Calculated properties

1. AlGaIn2O6 in P-6m2, no. 187, neutral missing oxygen atom (v_O) (next to 1 Ga and 3 In), 30-atom simulation cell, with respect to the elemental phases: MACE-MPA-0+D3(BJ) (machine-learned potential) ΔEf 5.0 eV
2. B5NP4 in Cm, neutral B vacancy (site 1 of 5), 30-atom cell, from the pure elements: PET-OMat-S (machine-learned potential) ΔEf 3.7 eV
3. WMoSe4 in P-6m2, neutral Se-on-W antisite, 24-atom cell, from the pure elements: rev-vdW-DF2 (remark: doubtful: it includes the strain energy of another functional's geometry) ΔEf 4.9 eV
4. HfTiS4 in Pc, neutral Hf-on-Ti antisite, 24-atom cell, from the pure elements: MACE-MPA-0+D3(BJ) (machine-learned potential) ΔEf -0.9 eV
5. C49 Si2Ti in Cmcm, no. 63, neutral missing silicon atom (v_Si) (8-fold site), Si-rich limit, 30-atom supercell: PBEsol ΔEf 1.6 eV
6. AlBiMg14 in P-6m2, no. 187, neutral missing magnesium atom (v_Mg) (next to 1 Al, 1 Bi and 10 Mg), 32-atom simulation cell, with respect to the elemental phases: PBE (remark: doubtful) ΔEf 0.7 eV
7. Pd, neutral vacancy (v_Pd), 27-atom simulation cell, with respect to the elemental phases: PBE ΔEf 1.3 eV; vs measured: Pd (Fm-3m): vacancy formation energy 1.85 eV (by positron annihilation)
8. GeSi6 in Cm, no. 8, neutral missing silicon atom (v_Si) (site 1 of 12), Si-rich limit, 42-atom supercell: PET-OMat-S (machine-learned potential) ΔEf 2.7 eV
9. N2SnZn in R3m, no. 160, neutral missing zinc atom (v_Zn), 28-atom simulation cell, with respect to the elemental phases: PBEsol ΔEf 4.5 eV
10. LiO2Sc in I41/amd, no. 141, neutral missing oxygen atom (v_O), 32-atom simulation cell, with respect to the elemental phases: PBEsol ΔEf 6.9 eV
11. MoSeTe in P-6m2, neutral H interstitial, 24-atom cell, from the pure elements: LDA (remark: doubtful: it includes the strain energy of another functional's geometry) ΔEf 0.7 eV
12. C4Ti3W in R-3m, no. 166, neutral missing carbon atom (v_C) (next to 3 Ti and 3 W), 32-atom simulation cell, with respect to the elemental phases: PBE ΔEf 0.1 eV
13. perovskite KMgF3 in Pm-3m, neutral Mg vacancy, 40-atom cell, from the pure elements: PBE+D3(BJ) (remark: doubtful: it includes the strain energy of another functional's geometry) ΔEf 12.9 eV
14. AlAs3BGa in P3m1, no. 156, neutral antisite aluminum on the gallium sublattice (Al_Ga), 24-atom simulation cell, with respect to the elemental phases: SevenNet-l3i5 (machine-learned potential) ΔEf -0.3 eV
15. AlGa4InSb6 in R3, no. 146, neutral copper interstitial defect (Cu_i), 24-atom simulation cell, with respect to the elemental phases: PBEsol (remark: doubtful) ΔEf 1.3 eV
16. C2MoNb in P-3m1, no. 164, neutral carbon self-interstitial (C_i), 36-atom simulation cell, with respect to the elemental phases: LDA (remark: doubtful: it includes the strain energy of another functional's geometry) ΔEf 1.2 eV